Calculated properties

[rev-vdW-DF2] CdI2-type FeBr2, under uniaxial strain of -1% in the [11-20] direction: cell volume per atom = 24.1 Å^3/atom [experiment: unstrained FeBr2 (P-3m1): volume = 25.63 Å³/atom (293 K, diffraction)]
[PBEsol] As3 In7 N1 P3 in Imm2, (001) biaxial strain, ε = +0.75%: cell volume per atom = 25.0 Å^3/atom
[rev-vdW-DF2] Cu2 I2 Se1 in Pmmm: cell volume per atom = 30.6 Å^3/atom
[PBEsol] C1 Cr2 Mo2 N3 in P-6m2, ordered, space group P-6m2, 15% unlike pairs: cell volume per atom = 9.0 Å^3/atom
[revPBE+D3(BJ)] Sb8 Te9 in R-3m: cell volume per atom = 30.8 Å^3/atom [experiment: volume = 31.85 Å³/atom (293 K, diffraction)]
[LDA] ordered Sn0.5Ge0.5S0.25Se0.75 in Pm, under an applied pressure of 1.5 GPa: cell volume per atom = 22.4 Å^3/atom
[r2SCAN] wurtzite InSb, (0001) biaxial strain, ε = -2%: cell volume per atom = 34.2 Å^3/atom [experiment: unstrained InSb (F-43m): volume = 33.98 Å³/atom (diffraction)]
[revPBE] Cs1 O1 in Immm, under an applied pressure of 4 GPa: cell volume per atom = 25.2 Å^3/atom [experiment: Cs1 O1 (Immm) at ambient pressure: volume = 26.11 Å³/atom (diffraction)]